Simulation summary

Compound, Symmetry, Case, Method, Remark, Result, experimental value
BeInAlSe3S, P1, -, r²SCAN, -, density 4.248 g/cm³; mean distance to the nearest neighbour 2.253 Å; lattice constant a 5.566 Å; lattice constant b 5.582 Å; lattice constant c 6.563 Å; mean distance from Se to its 3 nearest neighbours 2.417 Å, -
orthorhombic Ti2PbO5, Pmmn, keeping the CaTi2O5 lattice, GGA-PBEsol, -, mean distance to the nearest neighbour 1.893 Å; mean distance from the Pb site to its 8 nearest neighbours 2.575 Å, -
monoclinic Mg3BeSeTe3, Cm, -, PET-OMAD-S (machine-learned potential), -, bulk modulus 41 GPa, -
monoclinic ZnSn2PbSe2S2, Cm, -, MACE-MPA-0 (machine-learned potential), -, bulk modulus 25 GPa, -
orthorhombic TaGeSi, Fdd2, -, HSE03, -, theoretical band gap 0.00 eV, "TaGeSi (phase not stated): band gap 0 eV (metallic, no gap)"
orthorhombic Cu2Pd3Ge, Cmmm, "-3% uniaxial deformation along [010], cell otherwise fixed", HSE, -, theoretical band gap 0.00 eV, -
rhombohedral SrCaNF, R3m, -, r²SCAN, doubtful, hole mass (harmonic mean over directions) 4.129 m_e, -
tetragonal SnCaTe2, P4/mmm, "-4.5% equibiaxial strain in (001), other strain components zero", r²SCAN, -, mean distance to the nearest neighbour 3.052 Å; shortest distance from Ca to its first shell of neighbours 3.052 Å; longest distance from Ca to its first shell of neighbours 3.192 Å, -
CoN, F-43m, at 12 GPa, HSE, without LO-TO splitting, highest zone-center phonon frequency 714 cm⁻¹, -
NaAg2TiF7, Cm, -, evGW@r2SCAN, -, theoretical band gap 6.23 eV, -
Ge2SeS, Pmc21, -, QSGW, -, theoretical band gap 1.51 eV, "Ge2SeS (alloy, Pnma): band gap 1.28 eV (optical absorption)"
MgCdZn3S5, R3m, -1% uniaxial strain along [1-100], GGA-PBEsol, -, volume 20.8 Å³ per atom, -
hexagonal CdBaOSe, P6_3mc, "biaxial ε∥ = -0.75%, (0001) plane", GGA-PBEsol, without LO-TO splitting, highest zone-center phonon frequency 503 cm⁻¹, -
orthorhombic Co2MoNb3, Fmm2, -, GGA-PBEsol, without LO-TO splitting, highest zone-center phonon frequency 334 cm⁻¹, -
tetragonal CrVMoNbC2, P4mm, -, MACE-MPA-0 (machine-learned potential), -, shear modulus (Hill average) 139.4 GPa; Young's modulus (Hill average) 358.2 GPa; elastic constant C11 484.1 GPa; elastic constant C12 249.4 GPa; elastic constant C13 138.4 GPa; elastic constant C33 489.3 GPa, -
Rh2CdIn3, Fmmm, -, r²SCAN, doubtful: the reference from which the result counts may be unsound, energy of mixing from RhIn2 and RhCd2 in the I4/mcm structure -48.26 meV/atom, -
hexagonal lithium peroxide, P6_3/mmc, -, DD-PBE0, -, theoretical band gap 5.84 eV, "optical gap 3.0 eV (powder, 295 K, UV/Vis diffuse reflectance)"
cubic InAu2Pd, F-43m, -, r²SCAN, -, density of states within about 0.2 eV of the Fermi level 0.310 states/eV per atom; mean Fermi velocity 12.19 10⁵ m/s; energy relative to the P4/mmm structure 27.52 meV/atom, -
monoclinic HfY2N3, C2/m, -, MACE-MPA-0 (machine-learned potential), -, volume 13.6 Å³ per atom, -
Gd3Rb2TlS6, C2/m, -, HSE, -, bulk modulus 44 GPa, -
orthorhombic silver aluminum telluride, Pmn2_1, "biaxial ε∥ = -1.6%, (100) plane", rev-vdW-DF2, -, volume 31.3 Å³ per atom, unstrained AgAlTe2 (I-42d): volume 29.31 Å³/atom (diffraction)
Sc3Se2S, Immm, -, HSE, -, density of states within about 0.2 eV of the Fermi level 0.383 states/eV per atom, -
In6AlSb7, R3m, -, mBEEF, doubtful: it includes the strain energy of another functional's geometry, formation energy -0.20 eV per atom, -
monoclinic ordered Mg0.25Cd0.25Zn0.5Te0.75Se0.25, Cm, -, PET-OMAD-S (machine-learned potential), -, bulk modulus 45 GPa, -
trigonal CrAu2O2, P-3m1, "biaxial ε∥ = -1%, (0001) plane", r²SCAN, -, strain normal to the (0001) plane 0.699 %, -
γ-tungsten trioxide, -, -, GGA-PBEsol, doubtful: this method may have relaxed the cell to another structure than the given one; without LO-TO splitting, highest zone-center phonon frequency 1064 cm⁻¹, -
hexagonal BeSnSe2, P6_3mc, -, DFT-LDA, -, formation energy -0.47 eV per atom, -
trigonal HgMg5O6, P-3m1, -, DFT-LDA, -, hole mass (harmonic mean over directions) 2.977 m_e, -
Mg2TeS, Cm, -, B3PW91, doubtful: it includes the strain energy of another functional's geometry, energy of mixing from MgTe and MgS in the R-3m structure 64.97 meV/atom, -
monoclinic PtSSe, C2/m, "+2.4% equibiaxial strain in (100), other strain components zero", HSE06+D3(BJ), -, "theoretical smallest direct gap 1.439 eV; energy relative to the unstrained cell 16.45 meV/atom; mean in-plane stress, positive in tension 5.271 GPa", -
monoclinic HgAg2GeS3Te, Cm, "biaxial ε∥ = +1.5%, (001) plane", GGA-PBEsol, without LO-TO splitting, highest zone-center phonon frequency 352 cm⁻¹, -
rhombohedral Bi2PdBaO6, R3, -, GGA-PBEsol, -, formation energy -1.31 eV per atom, -